Calculated properties

Within HSE06, LaBiWO<sub>6</sub> [Pc] is found to have a theoretical band gap of 3.2 eV. WNiB<sub>2</sub> [Pmma] was studied in r²SCAN, harmonic, where its mean force constant of Ni by r2SCAN equals 147 N/m. Mg<sub>5</sub>CuHg<sub>3</sub> [I4mm] was studied in r2SCAN, where its density equals 7.43 g/cm³, its cohesive energy equals 1.69 eV/atom and its states at Fermi level equals 0.297 per eV per atom. Within r²SCAN+rVV10, t-zirconium(IV) oxide is found to have a formation energy of -3.8 eV per atom. In the lab, ZrO2 (α, monoclinic, P21/c) shows a formation enthalpy of -263.04 kcal/mol (single crystal, 298.15 K). Within r2SCAN, ThAl<sub>2</sub>C<sub>2</sub> [P-3m1] is found to have a least plasma energy over polarisations of 1.76 eV, a share of sunlight that a flat surface absorbs of 51 %, a plasmonic quality −ε1/ε2 at 633 nm of 0.00, a reflectance at 633 nm of 31 % and a transmittance of daylight through a film 10 nm thick of 37 %. Tl2Bi [P-62m] was studied in r2SCAN, where its formation energy equals 0.0 eV per atom. Cs2Au2BrCl5 [I4mm] was studied in r²SCAN+rVV10, where its theoretical Kane energy of the transition across the least direct gap equals 2.98 eV. NaSn2As2 [R-3m] was studied in r2SCAN, where its highest vibration at Γ, without the longitudinal shift equals 211 cm⁻¹, its lowest optical vibration equals 27 cm⁻¹ and its frequency of Na in step with its own copies equals 123 cm⁻¹. Experimentally, NaSn2As2 (R-3m) has a highest zone-centre phonon of 228 cm⁻¹ (rhombohedral layered Zintl phase, polarized Raman). Within r2SCAN, Li<sub>3</sub>IBr<sub>2</sub> [Cmc2<sub>1</sub>] is found to have a formation energy of -1.6 eV per atom. Within r²SCAN+rVV10, silver antimony diselenide [Fd-3m] is found to have a density of 6.86 g/cm³, an energy above competing phases of 12 meV/atom and a cohesive energy of 3.06 eV/atom. Experimentally, AgSbSe2 (halite, Fm-3m) has a density of 6.6 g/cm³. Within r2SCAN, Ac<sub>3</sub>Rh<sub>2</sub>Au<sub>2</sub> [Cmmm] is found to have a net magnetic moment of 0.0 μB per atom. Within r2SCAN, Sr<sub>10</sub>Al<sub>2</sub>ClF<sub>25</sub> [Fd-3m] is found to have a static dielectric constant of 8. NaSnP [P6<sub>3</sub>mc] was studied in r2SCAN, where its static dielectric constant equals 14. Within r²SCAN+rVV10, LuSBr [Pmmn] is found to have a net magnetic moment of 0.0 μB per atom. sodium hexafluoroarsenate(V) [C2] was studied in r2SCAN, where its density equals 3.10 g/cm³ and its cohesive energy equals 3.71 eV/atom. Within r²SCAN+rVV10, Li<sub>2</sub>CoRhO<sub>4</sub> [R-3m] is found to have a net magnetic moment of 0.0 μB per atom. Within HSE06, MgGa<sub>2</sub>As<sub>2</sub>S<sub>4</sub> [P-3m1] is found to have a theoretical band gap of 1.7 eV. ScCu<sub>2</sub>Si<sub>2</sub> [I4/mmm] was studied in phonons alone in PBEsol, at 300 K, where its mean free path of electrons at 300 K equals 19.3 nm. K<sub>2</sub>ZnO<sub>2</sub> [Ibam] was studied in the Bethe-Salpeter equation (on r²SCAN's bands), where its binding energy of the lowest singlet exciton by the Bethe-Salpeter equation equals 0.568 eV, its height of the first bright exciton above the lowest singlet equals 0.000 meV, its total oscillator strength of the first bright exciton equals 0.50 per nm³, its best-polarised oscillator strength of the first bright exciton equals 1.5 per nm³ and its height of the lowest singlet exciton above the lowest triplet equals 184.3 meV. KAg<sub>2</sub>SbS<sub>4</sub> [I-42m] was studied in derived from perturbation theory for the dielectric response (r²SCAN), where its largest principal refractive index equals 2.55 and its mean Born charge of Sb equals 3.17 e. Within r2SCAN, AcPt2 [P6/mmm] is found to have a volume of 25 Å³ per atom. NbRh<sub>2</sub>B<sub>2</sub> [P3<sub>1</sub>] (pair: Nb Rh) was studied in PET-MAD, in a cluster expansion on structures that the potential relaxed and DFT didn't, where its disordering temperature by a learned potential's cluster expansion equals 3664 K, its share of antisites at 1000 K by a learned potential's cluster expansion equals 0.0 % and its ordering energy by a learned potential's cluster expansion equals 169 meV per atom. Sr2PdH4 [Pnma] (temperature: 600, bands: hse06, doping: 21) was studied in Boltzmann transport with scattering in proportion to the density of states (r²SCAN's bands fitted to HSE06's, with spin-orbit coupling), where its Seebeck coefficient with 10²¹ electrons per cm³ at 600 K, with scattering in proportion to the density of states equals -39 μV/K and its Seebeck coefficient with 10²¹ holes per cm³ at 600 K, with scattering in proportion to the density of states equals 24 μV/K. Within r²SCAN's bands with HSE06's correction to the gap (with spin-orbit coupling), KSbTe2 [R-3m] (temperature: 300, carriers: holes, doping: 19) is found to have a theoretical band gap with spin-orbit coupling of 1.06 eV.